{"compound": "CaZr2H7", "space_group": "I4mm", "method": "r2SCAN", "plasma frequency [eV]": 2.94, "rms Fermi velocity [×10⁵ m/s]": 7.02, "resistivity times mean free path [×10⁻¹⁶ Ω m²]": 40.1, "lowest plasma frequency [eV]": 0.20, "highest plasma frequency [eV]": 3.60, "resistivity times mean free path along best axis [×10⁻¹⁶ Ω m²]": 26.8}
{"compound": "Hf4AlSnN2", "space_group": "P-6m2", "method": "r2SCAN", "plasma frequency [eV]": 4.53, "rms Fermi velocity [×10⁵ m/s]": 6.29, "resistivity times mean free path [×10⁻¹⁶ Ω m²]": 16.0, "lowest plasma frequency [eV]": 3.04, "highest plasma frequency [eV]": 5.12, "resistivity times mean free path along best axis [×10⁻¹⁶ Ω m²]": 13.4}
{"compound": "Ti6TaNb2", "space_group": "Ibam", "method": "r2SCAN", "plasma frequency [eV]": 2.12, "rms Fermi velocity [×10⁵ m/s]": 1.73, "resistivity times mean free path [×10⁻¹⁶ Ω m²]": 21.0, "lowest plasma frequency [eV]": 2.04, "highest plasma frequency [eV]": 2.25, "resistivity times mean free path along best axis [×10⁻¹⁶ Ω m²]": 19.4}
{"compound": "omega-phase Ti", "method": "r2SCAN", "plasma frequency [eV]": 2.74, "rms Fermi velocity [×10⁵ m/s]": 2.62, "resistivity times mean free path [×10⁻¹⁶ Ω m²]": 18.7, "lowest plasma frequency [eV]": 2.73, "highest plasma frequency [eV]": 2.74, "resistivity times mean free path along best axis [×10⁻¹⁶ Ω m²]": 17.9, "experimental value": "Ti (P63/mmc): plasma energy 2.52 eV (Drude fit by eye to infrared optical constants)"}
{"compound": "Mg3Pd12Cu", "space_group": "P4/mmm", "method": "r2SCAN", "plasma frequency [eV]": 5.11, "rms Fermi velocity [×10⁵ m/s]": 3.89, "resistivity times mean free path [×10⁻¹⁶ Ω m²]": 9.31, "lowest plasma frequency [eV]": 4.89, "highest plasma frequency [eV]": 5.21, "resistivity times mean free path along best axis [×10⁻¹⁶ Ω m²]": 8.90}
{"compound": "BaRhIr2Ga4", "space_group": "R-3m", "method": "r2SCAN", "plasma frequency [eV]": 3.86, "rms Fermi velocity [×10⁵ m/s]": 5.24, "resistivity times mean free path [×10⁻¹⁶ Ω m²]": 18.9, "lowest plasma frequency [eV]": 2.05, "highest plasma frequency [eV]": 4.50, "resistivity times mean free path along best axis [×10⁻¹⁶ Ω m²]": 14.5}
{"compound": "La4Te3", "space_group": "I-43d", "method": "r²SCAN+rVV10", "plasma frequency [eV]": 1.17, "rms Fermi velocity [×10⁵ m/s]": 2.39, "resistivity times mean free path [×10⁻¹⁶ Ω m²]": 91.4}
{"compound": "VFeNiGa", "space_group": "F-43m", "method": "r2SCAN", "plasma frequency [eV]": 3.23, "rms Fermi velocity [×10⁵ m/s]": 2.75, "resistivity times mean free path [×10⁻¹⁶ Ω m²]": 13.4}
{"compound": "Ti6CN3", "space_group": "P21/m", "method": "r2SCAN", "plasma frequency [eV]": 2.30, "rms Fermi velocity [×10⁵ m/s]": 2.37, "resistivity times mean free path [×10⁻¹⁶ Ω m²]": 23.6, "lowest plasma frequency [eV]": 1.82, "highest plasma frequency [eV]": 2.57, "resistivity times mean free path along best axis [×10⁻¹⁶ Ω m²]": 20.5}
{"compound": "BaSr3Ag", "space_group": "Pm-3m", "method": "r2SCAN", "plasma frequency [eV]": 2.58, "rms Fermi velocity [×10⁵ m/s]": 4.08, "resistivity times mean free path [×10⁻¹⁶ Ω m²]": 32.3, "spin polarisation of current [%]": 10}
{"compound": "PaReAl2", "space_group": "P21/m", "method": "r2SCAN", "plasma frequency [eV]": 2.32, "rms Fermi velocity [×10⁵ m/s]": 2.56, "resistivity times mean free path [×10⁻¹⁶ Ω m²]": 24.9, "lowest plasma frequency [eV]": 1.94, "highest plasma frequency [eV]": 2.59, "resistivity times mean free path along best axis [×10⁻¹⁶ Ω m²]": 21.0}
{"compound": "Ti3Si", "space_group": "P63/mmc", "method": "r2SCAN", "plasma frequency [eV]": 2.83, "rms Fermi velocity [×10⁵ m/s]": 2.37, "resistivity times mean free path [×10⁻¹⁶ Ω m²]": 15.9, "lowest plasma frequency [eV]": 2.51, "highest plasma frequency [eV]": 3.38, "resistivity times mean free path along best axis [×10⁻¹⁶ Ω m²]": 11.7}
{"compound": "ZrNb2Ga2", "space_group": "P4/mbm", "method": "r2SCAN", "plasma frequency [eV]": 4.11, "rms Fermi velocity [×10⁵ m/s]": 4.33, "resistivity times mean free path [×10⁻¹⁶ Ω m²]": 13.1, "lowest plasma frequency [eV]": 3.22, "highest plasma frequency [eV]": 5.48, "resistivity times mean free path along best axis [×10⁻¹⁶ Ω m²]": 7.60}
{"compound": "Ta2RhC", "space_group": "R-3m", "method": "r2SCAN", "plasma frequency [eV]": 4.46, "rms Fermi velocity [×10⁵ m/s]": 4.91, "resistivity times mean free path [×10⁻¹⁶ Ω m²]": 13.3, "lowest plasma frequency [eV]": 2.61, "highest plasma frequency [eV]": 5.14, "resistivity times mean free path along best axis [×10⁻¹⁶ Ω m²]": 10.2}
{"compound": "Sr2NbO4", "space_group": "I4/mmm", "method": "r2SCAN", "plasma frequency [eV]": 2.95, "rms Fermi velocity [×10⁵ m/s]": 4.60, "resistivity times mean free path [×10⁻¹⁶ Ω m²]": 28.3, "lowest plasma frequency [eV]": 0.30, "highest plasma frequency [eV]": 3.60, "resistivity times mean free path along best axis [×10⁻¹⁶ Ω m²]": 18.9}
{"compound": "BaNiZn3", "space_group": "Cmcm", "method": "r2SCAN", "plasma frequency [eV]": 3.55, "rms Fermi velocity [×10⁵ m/s]": 4.97, "resistivity times mean free path [×10⁻¹⁶ Ω m²]": 20.5, "lowest plasma frequency [eV]": 2.89, "highest plasma frequency [eV]": 4.06, "resistivity times mean free path along best axis [×10⁻¹⁶ Ω m²]": 16.0}
{"compound": "Ce2AsTe3", "space_group": "P-4m2", "method": "r²SCAN+rVV10", "plasma frequency [eV]": 3.22, "rms Fermi velocity [×10⁵ m/s]": 5.87, "resistivity times mean free path [×10⁻¹⁶ Ω m²]": 33.4, "lowest plasma frequency [eV]": 0.38, "highest plasma frequency [eV]": 3.94, "resistivity times mean free path along best axis [×10⁻¹⁶ Ω m²]": 22.6}
{"compound": "Nb5Rh4Pt", "space_group": "P4/mmm", "method": "r2SCAN", "plasma frequency [eV]": 6.63, "rms Fermi velocity [×10⁵ m/s]": 5.82, "resistivity times mean free path [×10⁻¹⁶ Ω m²]": 6.85, "lowest plasma frequency [eV]": 6.00, "highest plasma frequency [eV]": 6.92, "resistivity times mean free path along best axis [×10⁻¹⁶ Ω m²]": 6.20}
{"compound": "ScIrGa4Al", "space_group": "P4/mmm", "method": "r2SCAN", "plasma frequency [eV]": 5.09, "rms Fermi velocity [×10⁵ m/s]": 7.53, "resistivity times mean free path [×10⁻¹⁶ Ω m²]": 15.1, "lowest plasma frequency [eV]": 4.28, "highest plasma frequency [eV]": 5.44, "resistivity times mean free path along best axis [×10⁻¹⁶ Ω m²]": 13.4}
{"compound": "Y2Cu2B2CN", "space_group": "P4mm", "method": "r2SCAN", "plasma frequency [eV]": 3.76, "rms Fermi velocity [×10⁵ m/s]": 5.52, "resistivity times mean free path [×10⁻¹⁶ Ω m²]": 20.6, "lowest plasma frequency [eV]": 2.75, "highest plasma frequency [eV]": 4.17, "resistivity times mean free path along best axis [×10⁻¹⁶ Ω m²]": 17.2}
{"compound": "Y3Pt", "space_group": "Pnma", "method": "r2SCAN", "plasma frequency [eV]": 1.76, "rms Fermi velocity [×10⁵ m/s]": 1.85, "resistivity times mean free path [×10⁻¹⁶ Ω m²]": 32.3, "lowest plasma frequency [eV]": 1.69, "highest plasma frequency [eV]": 1.84, "resistivity times mean free path along best axis [×10⁻¹⁶ Ω m²]": 28.2}
{"compound": "K2CoBr6", "space_group": "R-3m", "method": "r²SCAN+U+rVV10", "plasma frequency [eV]": 1.59, "rms Fermi velocity [×10⁵ m/s]": 2.37, "resistivity times mean free path [×10⁻¹⁶ Ω m²]": 50.5, "lowest plasma frequency [eV]": 1.58, "highest plasma frequency [eV]": 1.60, "resistivity times mean free path along best axis [×10⁻¹⁶ Ω m²]": 50.0}
{"compound": "Ca4InGa", "space_group": "C2/c", "method": "r2SCAN", "plasma frequency [eV]": 2.18, "rms Fermi velocity [×10⁵ m/s]": 3.51, "resistivity times mean free path [×10⁻¹⁶ Ω m²]": 47.7, "lowest plasma frequency [eV]": 1.07, "highest plasma frequency [eV]": 3.43, "resistivity times mean free path along best axis [×10⁻¹⁶ Ω m²]": 24.4}
{"compound": "Cu3Ga4Se8", "space_group": "P-4", "method": "r2SCAN", "plasma frequency [eV]": 1.82, "rms Fermi velocity [×10⁵ m/s]": 2.47, "resistivity times mean free path [×10⁻¹⁶ Ω m²]": 39.1, "lowest plasma frequency [eV]": 1.62, "highest plasma frequency [eV]": 1.90, "resistivity times mean free path along best axis [×10⁻¹⁶ Ω m²]": 35.8}
{"compound": "Fe2Rh", "space_group": "Cmmm", "method": "r2SCAN", "plasma frequency [eV]": 4.67, "rms Fermi velocity [×10⁵ m/s]": 7.15, "resistivity times mean free path [×10⁻¹⁶ Ω m²]": 20.5, "lowest plasma frequency [eV]": 4.52, "highest plasma frequency [eV]": 4.80, "resistivity times mean free path along best axis [×10⁻¹⁶ Ω m²]": 19.2}
{"compound": "CaMg2In2", "space_group": "I4/mmm", "method": "r2SCAN", "plasma frequency [eV]": 5.03, "rms Fermi velocity [×10⁵ m/s]": 7.87, "resistivity times mean free path [×10⁻¹⁶ Ω m²]": 16.3, "lowest plasma frequency [eV]": 3.64, "highest plasma frequency [eV]": 5.60, "resistivity times mean free path along best axis [×10⁻¹⁶ Ω m²]": 13.2}
{"compound": "La4Mg3Co2", "space_group": "P2/m", "method": "r2SCAN", "plasma frequency [eV]": 2.03, "rms Fermi velocity [×10⁵ m/s]": 2.28, "resistivity times mean free path [×10⁻¹⁶ Ω m²]": 29.4, "lowest plasma frequency [eV]": 1.66, "highest plasma frequency [eV]": 2.24, "resistivity times mean free path along best axis [×10⁻¹⁶ Ω m²]": 23.9}
{"compound": "Cu2MgSbS4", "space_group": "I-42m", "method": "r2SCAN", "plasma frequency [eV]": 1.75, "rms Fermi velocity [×10⁵ m/s]": 2.45, "resistivity times mean free path [×10⁻¹⁶ Ω m²]": 40.0, "lowest plasma frequency [eV]": 1.29, "highest plasma frequency [eV]": 1.95, "resistivity times mean free path along best axis [×10⁻¹⁶ Ω m²]": 33.9}
{"compound": "Zr2CoCuSn2", "space_group": "P3m1", "method": "r2SCAN", "plasma frequency [eV]": 0.71, "rms Fermi velocity [×10⁵ m/s]": 2.20, "resistivity times mean free path [×10⁻¹⁶ Ω m²]": 278, "lowest plasma frequency [eV]": 0.45, "highest plasma frequency [eV]": 0.81, "resistivity times mean free path along best axis [×10⁻¹⁶ Ω m²]": 235}
{"compound": "ScZr2AlC", "space_group": "P4/mmm", "method": "r2SCAN", "plasma frequency [eV]": 3.77, "rms Fermi velocity [×10⁵ m/s]": 4.83, "resistivity times mean free path [×10⁻¹⁶ Ω m²]": 16.8, "lowest plasma frequency [eV]": 3.68, "highest plasma frequency [eV]": 3.94, "resistivity times mean free path along best axis [×10⁻¹⁶ Ω m²]": 15.4}
{"compound": "V3Ga2Al", "space_group": "Cmmm", "method": "r2SCAN", "plasma frequency [eV]": 3.88, "rms Fermi velocity [×10⁵ m/s]": 4.07, "resistivity times mean free path [×10⁻¹⁶ Ω m²]": 14.3, "lowest plasma frequency [eV]": 3.63, "highest plasma frequency [eV]": 4.26, "resistivity times mean free path along best axis [×10⁻¹⁶ Ω m²]": 11.4}
{"compound": "Cu4TeS3", "space_group": "Pmn21", "method": "r2SCAN", "plasma frequency [eV]": 3.32, "rms Fermi velocity [×10⁵ m/s]": 3.44, "resistivity times mean free path [×10⁻¹⁶ Ω m²]": 16.6, "lowest plasma frequency [eV]": 3.02, "highest plasma frequency [eV]": 3.84, "resistivity times mean free path along best axis [×10⁻¹⁶ Ω m²]": 12.7}